{"formula": "cubic SrHfO3", "sg": "Pm-3m", "xc": "GGA-PBE", "density [g/cm³]": 7.29, "energy above competing phases [meV/atom]": 40, "cohesive energy [eV/atom]": 6.77, "measured": "SrHfO3 (orthorhombic perovskite, Pnma): density = 7.6 g/cm³"}
{"formula": "rhombohedral MgTi2O2", "sg": "R-3m", "xc": "r²SCAN", "computed band gap [eV]": 0.00}
{"formula": "VCo2Zn", "sg": "Fm-3m", "xc": "r²SCAN", "volume [Å³/atom]": 11.7}
{"formula": "CHNCl4", "sg": "P-1", "xc": "r²SCAN+D4", "computed band gap [eV]": 3.26}
{"formula": "monoclinic OsSbAs", "sg": "P21/c", "xc": "r²SCAN", "shear modulus [GPa]": 111, "Young's modulus [GPa]": 270}
{"formula": "triclinic Ba7O4I6", "sg": "P-1", "xc": "r²SCAN+rVV10", "volume [Å³/atom]": 36.4}
{"formula": "triclinic CuNbBr5Cl", "sg": "P1", "xc": "r²SCAN+D4", "energy of formation [eV/atom]": -0.93}
{"formula": "trigonal Ag5Pb2O6", "sg": "P-31m", "xc": "r²SCAN", "volume [Å³/atom]": 15.0, "measured": "volume = 15.03 Å³/atom (diffraction)"}
{"formula": "monoclinic AgPdF4", "sg": "C2/m", "xc": "r²SCAN", "largest atomic moment [μB]": 0.62, "magnetisation [T]": 0.00, "lead of parallel spins over the best other order [meV per magnetic atom]": -17}
{"formula": "tetragonal CsMgP", "sg": "P4/nmm", "xc": "a fit to the RPA's screening (on r²SCAN's bands)", "inverse range of the screening [Å⁻¹]": 1.16}
{"formula": "wurtzite-stannite Cu2CdSiS4", "xc": "r²SCAN", "electronic permittivity by r2SCAN": 6.76}
{"formula": "tetragonal MgAlVO4", "sg": "P41", "case": "element: Li", "xc": "r²SCAN+U", "largest strain on filling it with Li [%]": 0.8, "mean voltage of filling it with Li [V]": 1.21, "capacity on filling it with Li [mAh/g]": 155}
{"formula": "orthorhombic CsTaSe3", "sg": "Pna21", "xc": "r²SCAN+rVV10", "density [g/cm³]": 6.06, "energy above competing phases [meV/atom]": -40, "cohesive energy [eV/atom]": 4.63}
{"formula": "La2Au2Pb", "sg": "P4/mbm", "xc": "GGA-PBE", "density [g/cm³]": 10.54, "energy above competing phases [meV/atom]": -29, "cohesive energy [eV/atom]": 4.31, "states at Fermi level [per eV per atom]": 0.62}
{"formula": "beta-Na2ThF6", "xc": "PBE0", "computed band gap [eV]": 9.80}
{"formula": "Cu2BeSiTe4", "sg": "I-42m", "xc": "HSE", "computed least direct gap [eV]": 1.05}
{"formula": "orthorhombic CoBeB", "sg": "Pna21", "xc": "r²SCAN", "energy of formation [eV/atom]": -0.11}
{"formula": "Rb2AgRhF6", "sg": "Fm-3m", "xc": "HSE", "computed least direct gap [eV]": 3.84}
{"formula": "orthorhombic CrTiO3", "sg": "Pnma", "xc": "r²SCAN+U", "net moment [μB/atom]": 0.00}
{"formula": "tetragonal Ta5WTe2", "sg": "P4mm", "case": "compare: mixture", "xc": "GGA-PBEsol", "volume in PBEsol [Å³ per atom]": 19.93, "formation energy in PBEsol [eV per atom]": -0.159}
{"formula": "K2Mn5Cl12", "sg": "C2/m", "xc": "r²SCAN+U+rVV10", "density [g/cm³]": 2.75, "energy above competing phases [meV/atom]": 35}
{"formula": "LiY3Mg3Al2", "sg": "P-62m", "xc": "GGA-PBE", "density [g/cm³]": 3.08, "cohesive energy [eV/atom]": 3.09, "states at Fermi level [per eV per atom]": 0.53}
{"formula": "NbOsB", "sg": "Pmma", "xc": "GGA-PBE", "net moment [μB/atom]": 0.00}
{"formula": "orthorhombic CaHgIn", "sg": "Pnma", "xc": "r²SCAN", "energy of formation [eV/atom]": -0.56}